Simulation summary

[r2SCAN+rVV10] HgSbAs (R3m): heat of formation = 0.07 eV atom⁻¹
[DD-RSH-CAM with spin-orbit coupling] calcite-type GaBO3: calculated electronic band gap = 7.98 eV
[hybrid DFT (HSE06)] Y2Ti2O7 (P21/c): calculated electronic band gap = 5.66 eV
[hybrid DFT (HSE06)] Bi4ZnO9 (P2/c): calculated electronic band gap = 2.38 eV
[Boltzmann equation in r2SCAN+rVV10] 2H-WS2: wave-like tunneling fraction of the lattice thermal conductivity at 300 K from the Boltzmann transport equation with r2SCAN = 0.02 %, highest-to-lowest directional ratio of lattice thermal conductivity κl at 300 K obtained by solving the BTE with r2SCAN force constants = 51.70, smallest principal value of the lattice thermal conductivity tensor at 300 K from the Boltzmann transport equation with r²SCAN = 3.87 W/(m K), mean relative phonon linewidth at 300 K (BTE, r2SCAN) = 0.13 %, κl,avg (300 K, phonon BTE, r2SCAN) = 134.83 W/(m K), direction-averaged lattice thermal conductivity κL for 20 nm grains at 300 K from dispersion-corrected r2SCAN = 9.02 W/(m K) [measured: thermal conductivity = 53 W/(m K) (bilayer)]
[DFT (r2SCAN)] Cu2FeGeS4 (Pmn2_1): maximum local magnetic moment = 3.21 Bohr magnetons, magnetisation μ0M = 0.00 T, energy of the lowest non-ferromagnetic order relative to the ferromagnetic state = -8 meV per magnetic atom [measured: Cu2FeGeS4 (I-42m): ordered moment = 3.5 μB (for Fe, give or take 0.3, at 4.2 K, by neutron diffraction, on a powder)]
[r2SCAN+rVV10] Sc2Co (I4/mcm): V/N = 18.6 Å3/atom [measured: volume = 19.04 Å³/atom (diffraction)]
[r2SCAN+rVV10] Na4ZnP2 (R-3m): lattice thermal conductivity along the most conductive direction at 300 K (BTE, r2SCAN) = 2.77 W/(m K)
[rev-vdW-DF2] AsTeSe2 (P1): mass per unit volume = 5.02 g/cm³, E_hull (compound itself excluded from the hull) = 99 meV atom⁻¹
[DFT (r2SCAN)] Nd4GeTe3(1 0 0) (I4/mmm): surface energy = 0.49 J/m^2
[r2SCAN+U] MnFe2O4 (Imma): incompressibility = 182 GPa [measured: MnFe2O4 (spinel, Fd-3m): bulk modulus = 185 GPa]
[hybrid DFT (HSE06)] Mg3Ga4O9 (P-1): net spin moment = 0.00 μ_B/atom
[DFT (r2SCAN)] LaPdGa6 (P4/mmm): current spin polarization P (majority minus minority) = 0.00 %, minimum directional plasma frequency = 3.45 eV, free-carrier plasma frequency along the direction where it is highest = 5.25 eV, resistivity scaling figure of merit ρ0 × λ = 17.7 10⁻¹⁶ Ω m², resistivity × electron MFP, best axis = 14.6 10⁻¹⁶ Ω m², ρλ along the worst axis = 31.3 10⁻¹⁶ Ω m²
[hybrid DFT (HSE06)] Cu2SiSe2S (Cmc21): V/N = 19.9 Å3/atom
[DFT (r2SCAN)] Ba6Ga2O8(O2) (I4/m): net spin moment = 0.00 μ_B/atom
[r2SCAN+U] Al2VO5 (Cmcm): V/N = 10.0 Å3/atom